Within PBEsol, hcp Gd(0001) (8.5 Å film) (remark: doubtful) is found to have a density of states within about 0.2 eV of the Fermi level of 2.881 states/eV per atom and a spin polarisation near the Fermi level of -20.45 %. Hf(110) (space group Fm-3m) (9.4 Å film) was studied in PBE, where its density of states within about 0.2 eV of the Fermi level equals 1.242 states/eV per atom. Within PBE, the (111) surface of Au (space group Fm-3m) (9.5 Å film) is found to have a density of states within about 0.2 eV of the Fermi level of 0.305 states/eV per atom. HfSiTe (space group P4/nmm) was studied in RPBE, where its density of states within about 0.2 eV of the Fermi level equals 0.240 states/eV per atom. The (100) surface of Re2SiGe (space group P21) (14.5 Å film) was studied in PBEsol, where its density of states within about 0.2 eV of the Fermi level equals 0.667 states/eV per atom. In the lab, Co (cubic close-packed (fcc), nanocrystalline, Fm-3m) shows an ordered moment of 1.8 μB (film, 21.6 nm, for Co, 300 K, SQUID magnetometry). Co (space group Fm-3m) was studied in PBEsol, where its density of states within about 0.2 eV of the Fermi level equals 1.210 states/eV per atom, its mean Fermi velocity equals 3.639 10⁵ m/s, its spin polarisation near the Fermi level equals -74.21 % and its largest spin moment on one atom equals 1.682 μB. The (110) surface of Nb2Mo3 (space group I4/mmm) (6.7 Å film) was studied in rev-vdW-DF2, where its density of states within about 0.2 eV of the Fermi level equals 1.123 states/eV per atom. Within PW91, YInN2 (space group P4/mmm) (remark: doubtful) is found to have a density of states within about 0.2 eV of the Fermi level of 0.036 states/eV per atom. Within r2SCAN, the (100) surface of Li4Mg (space group C2/m) (20.5 Å film) is found to have a density of states within about 0.2 eV of the Fermi level of 0.489 states/eV per atom. CrB-type YGe was studied in PW91, where its density of states within about 0.2 eV of the Fermi level equals 0.516 states/eV per atom and its mean Fermi velocity equals 4.458 10⁵ m/s. Within PBE, the (100) surface of Co2HfSi2 (space group I4/mmm) (7.4 Å film) is found to have a density of states within about 0.2 eV of the Fermi level of 0.951 states/eV per atom. The (100) surface of PtPdGeSi (space group Pmn21) (5.4 Å film) was studied in optB88-vdW, where its density of states within about 0.2 eV of the Fermi level equals 0.490 states/eV per atom. Within r²SCAN+rVV10, Mo2Ta3(010) (space group Fmmm) (6.9 Å film) is found to have a density of states within about 0.2 eV of the Fermi level of 1.033 states/eV per atom. Within PBE, the (001) surface of CoPdSi2 (space group P21) (9.3 Å film) is found to have a density of states within about 0.2 eV of the Fermi level of 0.589 states/eV per atom. AgCo(11-20) (space group R-3m) (6.8 Å film) was studied in WC, where its density of states within about 0.2 eV of the Fermi level equals 1.129 states/eV per atom, its spin polarisation near the Fermi level equals -68.24 % and its largest spin moment on one atom equals 1.924 μB. Within rSCAN, Ag (remark: doubtful) is found to have a density of states within about 0.2 eV of the Fermi level of 0.245 states/eV per atom. BaSb2(010) (space group C2/m) (5.1 Å film) was studied in PBEsol, where its density of states within about 0.2 eV of the Fermi level equals 0.657 states/eV per atom. AuNi(10-10) (space group R-3m) (5.7 Å film) was studied in PBE, where its density of states within about 0.2 eV of the Fermi level equals 1.272 states/eV per atom, its spin polarisation near the Fermi level equals -70.17 % and its largest spin moment on one atom equals 0.726 μB. Within PBE+D3(BJ), ZrSe2 (space group P63/mmc) (remark: doubtful) is found to have a density of states within about 0.2 eV of the Fermi level of 0.223 states/eV per atom. The (11-20) surface of HfTaN2 (space group P-6m2) (7.6 Å film) was studied in vdW-DF2, where its density of states within about 0.2 eV of the Fermi level equals 0.558 states/eV per atom. Within PBEsol, tetragonal MoO2(001) (4.7 Å film) (remark: doubtful: the cells may differ in a second way, such as a distortion that only some of them made, so their differences needn't come from the stated change) is found to have a density of states within about 0.2 eV of the Fermi level of 0.335 states/eV per atom and a largest spin moment on one atom of 0.000 μB. The (100) surface of InBi (space group P4/nmm) (14.9 Å film) was studied in PBEsol, where its density of states within about 0.2 eV of the Fermi level equals 0.440 states/eV per atom. Within LDA, B20 CrSi(001) (11.4 Å film) (remark: doubtful) is found to have a density of states within about 0.2 eV of the Fermi level of 0.991 states/eV per atom. Within PW91, PbBa(010) (space group Cmcm) (12.9 Å film) is found to have a density of states within about 0.2 eV of the Fermi level of 0.376 states/eV per atom.